Calculated properties

Within HSE06, SrHg2Sn2 (I4/mmm) (remark: without LO-TO splitting) is found to have a highest Γ-point phonon frequency of 140 cm⁻¹.
Mo2SiGe (Amm2) was studied in PBEsol (remark: without LO-TO splitting), where its highest Γ-point phonon frequency equals 412 cm⁻¹.
Ta4CoSi (I422, no. 97) was studied in PBEsol (remark: without LO-TO splitting), where its highest Γ-point phonon frequency equals 429 cm⁻¹.
Within PBEsol, Na3H2F (Immm) (remark: without LO-TO splitting) is found to have a highest Γ-point phonon frequency of 825 cm⁻¹.
Within EAM (force field), Ti2TaMo3 (P4mm, no. 99) (remark: without LO-TO splitting) is found to have a highest Γ-point phonon frequency of 261 cm⁻¹.
B2 PdAl ((001) plane strained biaxially by +2.4%, remaining dimensions unchanged) was studied in HSE06 (remark: without LO-TO splitting), where its highest Γ-point phonon frequency equals 200 cm⁻¹.
CuInBi (P63mc, no. 186) (lattice parameters set to AuInBi values) was studied in PBEsol (remark: without LO-TO splitting), where its highest Γ-point phonon frequency equals 131 cm⁻¹.
α-Li2O ((110) biaxial strain, ε = +0.8%) was studied in r²SCAN (remark: without LO-TO splitting), where its highest Γ-point phonon frequency equals 543 cm⁻¹. Experiment gives unstrained Li2O (antifluorite, Fm-3m) a highest zone-centre phonon of 520 cm⁻¹ (powder, Raman spectroscopy).
Cd2Mg2S3Se (R3m, no. 160) was studied in PBEsol (remark: without LO-TO splitting), where its highest Γ-point phonon frequency equals 367 cm⁻¹.
Within PET-OMat-S (machine-learned potential), Pb3MoO6 (R-3, no. 148) (lattice parameters set to Ca3MoO6 values) (remark: without LO-TO splitting) is found to have a highest Γ-point phonon frequency of 746 cm⁻¹.
Within PBEsol, Sc3SbTe2 (Immm, no. 71) (remark: without LO-TO splitting) is found to have a highest Γ-point phonon frequency of 227 cm⁻¹.
Within HSE06, CuGePTe (R3m, no. 160) (remark: without LO-TO splitting) is found to have a highest Γ-point phonon frequency of 340 cm⁻¹.
Zr4GaGeC2 (P-6m2) was studied in PBEsol (remark: without LO-TO splitting), where its highest Γ-point phonon frequency equals 577 cm⁻¹.
Within r²SCAN, CaAlF6 (Fm-3m) (-0.75% uniaxial strain along [111]) (remark: without LO-TO splitting) is found to have a highest Γ-point phonon frequency of 600 cm⁻¹.
Within r²SCAN, Hf2IrCu (Fm-3m, no. 225) (lattice parameters set to Hf2FeCu values) (remark: without LO-TO splitting) is found to have a highest Γ-point phonon frequency of 160 cm⁻¹.
Within PET-OMAD-S (machine-learned potential), rock-salt SnSe (Fm-3m) (+1.2% uniaxial strain along [110]) (remark: without LO-TO splitting) is found to have a highest Γ-point phonon frequency of 33 cm⁻¹.
Within HSE06, Ra2MgSeO6 (Fm-3m, no. 225) (remark: without LO-TO splitting) is found to have a highest Γ-point phonon frequency of 662 cm⁻¹.
Within HSE06, TiAu4 (I4/mmm) (remark: doubtful: it relaxed to a cell whose proportions differ from the given one's by over 8%; without LO-TO splitting) is found to have a highest Γ-point phonon frequency of 232 cm⁻¹.
Within r²SCAN, MgTe (P3m1, no. 156) (remark: without LO-TO splitting) is found to have a highest Γ-point phonon frequency of 287 cm⁻¹.
TiNbVW (F-43m, no. 216) ((001) biaxial strain, ε = -0.75%) was studied in HSE06 (remark: without LO-TO splitting), where its highest Γ-point phonon frequency equals 231 cm⁻¹.
Within GAM, Be2CdZnSe4 (P3m1, no. 156) (remark: without LO-TO splitting) is found to have a highest Γ-point phonon frequency of 502 cm⁻¹.
Within HSE06, CaAgSn3 (I4mm, no. 107) (remark: without LO-TO splitting) is found to have a highest Γ-point phonon frequency of 183 cm⁻¹.
Within PBEsol, Sn4S5 (I4/m, no. 87) (remark: without LO-TO splitting) is found to have a highest Γ-point phonon frequency of 202 cm⁻¹.
GaAlP2 (P21/m) was studied in PET-OMAD-S (machine-learned potential) (remark: without LO-TO splitting), where its highest Γ-point phonon frequency equals 450 cm⁻¹.